{"compound": "rock-salt NaF", "space_group": "Fm-3m, no. 225", "method": "DFT (r2SCAN)", "aggregate shear modulus [GPa]": 35.5, "tensile modulus (isotropic) [GPa]": 87.6, "effective isotropic Poisson ratio": 0.232, "stiffness matrix element C11 [GPa]": 119, "stiffness matrix element C12 [GPa]": 22.3, "stiffness matrix element C13 [GPa]": 22.3, "experiment": "shear modulus = 31.16 GPa (NaCl structure, polycrystal, 298 K, Voigt-Reuss-Hill average of single-crystal constants, from single-crystal elastic constants), Young's modulus = 79.01 GPa (single crystal), Poisson's ratio = 0.24 (cubic, polycrystal, 293 K), C11 = 97 GPa (295 K), C12 = 24.4 GPa (single crystal, 298 K)"}
{"compound": "antifluorite K2S", "method": "HSEsol", "heat of formation [eV per atom]": -1.17, "experiment": "formation enthalpy = -91 kcal/mol, or -1.32 eV/atom (298 K)"}
{"compound": "1T-HfTe2", "space_group": "P-3m1, no. 164", "method": "LAK", "unit-cell edge length a [Å]": 4.075, "lattice parameter c [Å]": 7.118, "experiment": "a = 3.949, c = 6.651 Å (octahedral, metal-rich sample)"}
{"compound": "LaNi", "space_group": "Cmcm", "method": "rVV10", "unit-cell edge length a [Å]": 3.890, "b lattice parameter [Å]": 10.894, "lattice parameter c [Å]": 4.431, "experiment": "a = 3.907, b = 10.81, c = 4.396 Å (on the paper's own axes)"}
{"compound": "Na2Ti6O13", "space_group": "C2/m, no. 12", "method": "rVV10", "unit-cell edge length a [Å]": 15.199, "b lattice parameter [Å]": 3.756, "lattice parameter c [Å]": 9.314, "interaxial angle β [°]": 98.68}
{"compound": "antiferroelectric orthorhombic NaNbO3", "space_group": "Pbcm, no. 57", "method": "PBE+D3", "unit-cell edge length a [Å]": 5.511, "b lattice parameter [Å]": 5.587, "lattice parameter c [Å]": 15.475, "experiment": "a = 3.898 Å (perovskite, on the paper's own axes)"}
{"compound": "CaMgSi", "space_group": "Pnma, no. 62", "method": "revPBE", "unit-cell edge length a [Å]": 7.535, "b lattice parameter [Å]": 4.462, "lattice parameter c [Å]": 8.392, "experiment": "a = 7.441, b = 4.41, c = 8.292 Å (100 K, diffraction, on the paper's own axes)"}
{"compound": "antifluorite Rb2S", "space_group": "Fm-3m, no. 225", "method": "r2SCAN0", "unit-cell edge length a [Å]": 7.746, "experiment": "a = 7.65 Å"}
{"compound": "kotoite-type Ni3(BO3)2", "method": "HSE06+D3", "remark": "D3 may have made this false", "spin moment of nickel [Bohr magnetons]": 1.72}
{"compound": "GaN", "method": "r2SCANh", "remark": "of the electrons alone, at long wavelengths", "refr. index": 2.27, "birefringence δ": 0.0318, "experiment": "refractive index = 2.32 (at 1550 nm)"}
{"compound": "T′-Nd2CuO4", "space_group": "I4/mmm, no. 139", "system": "lattice parameters and atomic positions from r2SCAN+U", "method": "CAM-B3LYP", "remark": "4f levels left out", "calculated E_g [eV]": 5.31}
{"compound": "tetragonal U3Si", "method": "HSE06+D3", "heat of formation [eV per atom]": -0.30, "experiment": "formation enthalpy = -22 kcal/mol (298 K)"}
{"compound": "LaCoGe3", "space_group": "I4mm, no. 107", "method": "BEEF-vdW", "sound velocity, longitudinal [km s⁻¹]": 4.70, "shear wave velocity [km s⁻¹]": 2.69, "Θ_D [K]": 332}
{"compound": "C14 Laves phase TaFe2", "method": "HSE06+D3", "spin moment of tantalum [Bohr magnetons]": 0.50, "spin moment of iron [Bohr magnetons]": 2.98}
{"compound": "pyrite-type OsSe2", "method": "RPBE", "heat of formation [eV per atom]": -0.05, "experiment": "formation enthalpy = -0.415 eV/atom (298 K)"}
{"compound": "La5Ge3", "space_group": "P63/mcm, no. 193", "method": "optB86b-vdW", "heat of formation [eV per atom]": -0.72}